{"compound": "L12 Pd3Ti", "system": "ε_[111] = -3%, uniaxial", "method": "MEAM (force field)", "atomic volume [A^3/atom]": 14.8, "experimental value": "unstrained Pd3Ti (Pm-3m): volume = 13.94 Å³/atom (diffraction)"}
{"compound": "BrCl4ITl2Zr", "space_group": "Cm", "method": "WC", "electron effective mass m* [m₀]": 1.77}
{"compound": "Sr3Al2As4", "space_group": "C2/c", "system": "at 0.5 GPa", "method": "DFT-r2SCAN", "first-shell Sr bond distance (max.) [Å]": 3.981, "relative volume change [%]": -0.997}
{"compound": "SnTi2Zn", "space_group": "C2/m", "method": "DFT-HSE06", "calculated E_gap [eV]": 0.00}
{"compound": "NbMo4Pt2Cu", "space_group": "P-4m2", "method": "DFT-HSE06", "density of states within about 0.2 eV of the Fermi energy [states/eV per atom]": 0.526}
{"compound": "ClOTl3", "space_group": "C2/m", "method": "rVV10", "lowest ω_opt(Γ) (< 0 if imaginary) [cm-1]": 21.42}
{"compound": "Rb2FeBr4", "space_group": "I4/mmm", "method": "DFT-HSE06", "remark": "not the ground state", "E_form [eV atom⁻¹]": -1.56}
{"compound": "AlBN2", "space_group": "P-4m2", "system": "at 2.5 GPa", "method": "PBEsol on HSE06 bands+SOC", "isotropic average of the electron mobility at T = 300 K [cm²/(V s)]": 691.5, "μe in the basal plane at 300 K [cm²/(V s)]": 811.8, "mobility of electrons parallel to the c axis at T = 300 K [cm²/(V s)]": 450.9, "Tr(μh)/3 at T = 300 K [cm²/(V s)]": 95.33, "hole mobility within the (001) plane at 300 K [cm²/(V s)]": 108.5, "c-axis μp at 300 K [cm²/(V s)]": 68.92}
{"compound": "H2AlCl5", "space_group": "P1", "method": "DFT (LDA)", "lowest ω_opt(Γ) (< 0 if imaginary) [cm-1]": 58.27}
{"compound": "TiIrZnAl", "space_group": "F-43m", "method": "PBEsol on HSE06 bands+SOC", "isotropic average of the electron mobility at T = 300 K [cm²/(V s)]": 31.83, "electron mobility along the stress direction at 300 K [cm²/(V s)]": 31.83, "mean electron mobility transverse to the applied stress at 300 K [cm²/(V s)]": 31.83, "Tr(μh)/3 at T = 300 K [cm²/(V s)]": 89.83, "μp (∥ stress, 300 K) [cm²/(V s)]": 89.83, "mean hole mobility transverse to the applied stress at 300 K [cm²/(V s)]": 89.83}
{"compound": "RbKH2Cl4", "space_group": "I422", "method": "DFT (LDA)", "θD from elastic constants [K]": 237.4}
{"compound": "AcClS", "space_group": "F-43m", "method": "DFT-HSE06", "lowest ω_opt(Γ) (< 0 if imaginary) [cm-1]": 151.5}
{"compound": "ordered Ba0.5Sr0.5In0.25Ga0.75Al", "space_group": "I4mm", "system": "[110], [001] shear strain component = +4.5%", "method": "DFT-r2SCAN", "remark": "without LO-TO splitting", "maximum zone-center phonon frequency (no LO-TO splitting) [cm-1]": 267}
{"compound": "C3GeSi2", "space_group": "P3m1", "system": "same cell size and shape as TiSi2C3", "method": "HISS", "calculated E_gap [eV]": 2.90}
{"compound": "CGeSi6", "space_group": "R3m", "system": "under an applied pressure of 15 GPa", "method": "DFT-PBEsol", "density of states within about 0.2 eV of the Fermi energy [states/eV per atom]": 0.100}
{"compound": "ordered Mg0.75Zn0.25O", "space_group": "P3m1", "system": "(0001) biaxial strain, ε = -0.75%", "method": "DFT-HSE06", "calculated Eg^dir [eV]": 3.860}